Compound & Space group & Case & experimental value & Method & Remark & Result \\
\hline
ScTi₄N₄ & I4/m & face: (0 0 1) & - & DFT (r2SCAN) & - & mean surface energy of the equilibrium shape 1.61 J/m²; share of the equilibrium shape on its main form of face 64 %; flatness of the equilibrium shape 1.02; elongation of the equilibrium shape 1; sphericity of the equilibrium shape 0.81; formation energy of a 5 nm particle -1.660 eV per atom \\
BYF & C2/m & - & - & DFT (r2SCAN) & - & mean surface energy of the equilibrium shape 0.63 J/m²; share of the equilibrium shape on its main form of face 27 %; flatness of the equilibrium shape 1.07; elongation of the equilibrium shape 1.03; sphericity of the equilibrium shape 0.91; formation energy of a 5 nm particle -4.360 eV per atom \\
LaTh₂C₆ & C2/c & - & - & DFT (r2SCAN) & - & mean surface energy of the equilibrium shape 0.94 J/m²; share of the equilibrium shape on its main form of face 63 %; flatness of the equilibrium shape 1.13; elongation of the equilibrium shape 1.02; sphericity of the equilibrium shape 0.81; formation energy of a 5 nm particle -0.220 eV per atom \\
NaAl7O2N6 & P2/m & - & - & DFT (r2SCAN) & - & mean surface energy of the equilibrium shape 1.03 J/m²; share of the equilibrium shape on its main form of face 66 %; flatness of the equilibrium shape 3.51; elongation of the equilibrium shape 1.29; formation energy of a 5 nm particle -1.753 eV per atom \\
inverse perovskite Ba₃PbO & - & - & - & r²SCAN+rVV10 & - & mean surface energy of the equilibrium shape 0.66 J/m²; share of the equilibrium shape on its main form of face 50 %; flatness of the equilibrium shape 1; elongation of the equilibrium shape 1; sphericity of the equilibrium shape 0.97; formation energy of a 5 nm particle -1.480 eV per atom \\
RePt₂ & P3̄m1 & face: (0 0 1) & - & r²SCAN+rVV10 & - & mean surface energy of the equilibrium shape 2.40 J/m²; share of the equilibrium shape on its main form of face 28 %; flatness of the equilibrium shape 1.1; elongation of the equilibrium shape 1; sphericity of the equilibrium shape 0.92; formation energy of a 5 nm particle 0.222 eV per atom \\
Rb₃MnCr₄Sb₂O₁₄ & P1̄ & - & - & DFT (r2SCAN) & with most of the surface rearranged & mean surface energy of the equilibrium shape 0.62 J/m²; share of the equilibrium shape on its main form of face 46 %; flatness of the equilibrium shape 2.18; elongation of the equilibrium shape 1.06; sphericity of the equilibrium shape 0.81; formation energy of a 5 nm particle -1.984 eV per atom \\
NaTa₁₄Nb₄S₄ & P4/mmm & - & - & DFT (r2SCAN) & - & mean surface energy of the equilibrium shape 0.74 J/m²; share of the equilibrium shape on its main form of face 74 %; flatness of the equilibrium shape 5.47; elongation of the equilibrium shape 1; sphericity of the equilibrium shape 0.59; formation energy of a 5 nm particle -0.257 eV per atom \\
KScZrTaN₄ & R3m & - & - & DFT (r2SCAN) & - & mean surface energy of the equilibrium shape 0.87 J/m²; share of the equilibrium shape on its main form of face 66 %; flatness of the equilibrium shape 1.76; elongation of the equilibrium shape 1; sphericity of the equilibrium shape 0.80; formation energy of a 5 nm particle -1.411 eV per atom \\
Ge3SeS2 & Pnma & - & - & r²SCAN+rVV10 & - & mean surface energy of the equilibrium shape 0.35 J/m²; share of the equilibrium shape on its main form of face 31 %; flatness of the equilibrium shape 1.14; elongation of the equilibrium shape 1.06; sphericity of the equilibrium shape 0.90; formation energy of a 5 nm particle -0.194 eV per atom \\
Bi₄Sb₂Te₃ & P3̄m1 & - & - & r²SCAN+D4 & - & mean surface energy of the equilibrium shape 0.31 J/m²; share of the equilibrium shape on its main form of face 46 %; flatness of the equilibrium shape 2.32; elongation of the equilibrium shape 1; sphericity of the equilibrium shape 0.79; formation energy of a 5 nm particle -0.050 eV per atom \\
platinum & P6₃/mmc & - & Pt (Fm-3m): mean surface energy 2.49 J/m² (by extrapolating the liquid's surface tension to 0 K) & DFT (r2SCAN) & - & mean surface energy of the equilibrium shape 1.74 J/m²; flatness of the equilibrium shape 1.01; elongation of the equilibrium shape 1; sphericity of the equilibrium shape 0.93; formation energy of a 5 nm particle 0.237 eV per atom \\
BaNd₁₈Te₂₁ & P6̄2m & - & - & r²SCAN+rVV10 & - & mean surface energy of the equilibrium shape 0.57 J/m²; share of the equilibrium shape on its main form of face 49 %; flatness of the equilibrium shape 1.85; elongation of the equilibrium shape 1; sphericity of the equilibrium shape 0.84; formation energy of a 5 nm particle -1.529 eV per atom \\
Y₉Hf₂N₁₃ & P4/mmm & - & - & DFT (r2SCAN) & - & mean surface energy of the equilibrium shape 0.77 J/m²; share of the equilibrium shape on its main form of face 56 %; flatness of the equilibrium shape 1.59; elongation of the equilibrium shape 1; sphericity of the equilibrium shape 0.79; formation energy of a 5 nm particle -1.607 eV per atom \\
CaHg3O2 & C2/m & - & - & DFT (r2SCAN) & - & mean surface energy of the equilibrium shape 0.39 J/m²; share of the equilibrium shape on its main form of face 75 %; flatness of the equilibrium shape 1.08; formation energy of a 5 nm particle -1.142 eV per atom \\
RbBaHfTaO₆ & Cmcm & - & - & DFT (r2SCAN) & - & mean surface energy of the equilibrium shape 0.37 J/m²; share of the equilibrium shape on its main form of face 73 %; flatness of the equilibrium shape 4.95; elongation of the equilibrium shape 1.06; sphericity of the equilibrium shape 0.60; formation energy of a 5 nm particle -3.157 eV per atom \\
Ti5N6 & Cmme & - & - & DFT-PBEsol & - & mean surface energy of the equilibrium shape 1.12 J/m²; share of the equilibrium shape on its main form of face 39 %; flatness of the equilibrium shape 1.25; elongation of the equilibrium shape 1.09; sphericity of the equilibrium shape 0.80; formation energy of a 5 nm particle -1.577 eV per atom \\
gadolinium aluminate perovskite & - & - & - & DFT (r2SCAN) & - & mean surface energy of the equilibrium shape 1.65 J/m²; share of the equilibrium shape on its main form of face 60 %; flatness of the equilibrium shape 1.05; elongation of the equilibrium shape 1.05; sphericity of the equilibrium shape 0.92; formation energy of a 5 nm particle -3.441 eV per atom \\
In₃AsTe₃ & I4̄3m & - & - & r²SCAN+rVV10 & - & mean surface energy of the equilibrium shape 0.49 J/m²; flatness of the equilibrium shape 1; elongation of the equilibrium shape 1; sphericity of the equilibrium shape 0.95; formation energy of a 5 nm particle -0.249 eV per atom \\
Ca₄PtO₆ & R3̄c & - & - & DFT (r2SCAN) & - & mean surface energy of the equilibrium shape 1.17 J/m²; share of the equilibrium shape on its main form of face 54 %; flatness of the equilibrium shape 1; elongation of the equilibrium shape 1.54; sphericity of the equilibrium shape 0.92; formation energy of a 5 nm particle -2.457 eV per atom \\
Ta₂Pt₃Se₄S₄ & Pbam & - & - & r²SCAN+rVV10 & - & mean surface energy of the equilibrium shape 0.47 J/m²; share of the equilibrium shape on its main form of face 65 %; flatness of the equilibrium shape 1.13; elongation of the equilibrium shape 3.68; sphericity of the equilibrium shape 0.74; formation energy of a 5 nm particle -0.661 eV per atom \\
Mn4CoCSb4 & I4/m & - & - & DFT (r2SCAN) & - & mean surface energy of the equilibrium shape 0.43 J/m²; share of the equilibrium shape on its main form of face 80 %; flatness of the equilibrium shape 1; elongation of the equilibrium shape 2.38; formation energy of a 5 nm particle 0.016 eV per atom \\
LiW₄Si₉P₁₅ & P3̄m1 & - & - & r²SCAN+rVV10 & - & mean surface energy of the equilibrium shape 0.61 J/m²; share of the equilibrium shape on its main form of face 74 %; flatness of the equilibrium shape 5.26; elongation of the equilibrium shape 1; sphericity of the equilibrium shape 0.60; formation energy of a 5 nm particle -0.145 eV per atom \\
Hf₃Sn₂C₂ & P3̄m1 & - & - & DFT (r2SCAN) & - & mean surface energy of the equilibrium shape 1.07 J/m²; share of the equilibrium shape on its main form of face 56 %; flatness of the equilibrium shape 1.88; elongation of the equilibrium shape 1; sphericity of the equilibrium shape 0.79; formation energy of a 5 nm particle -0.587 eV per atom \\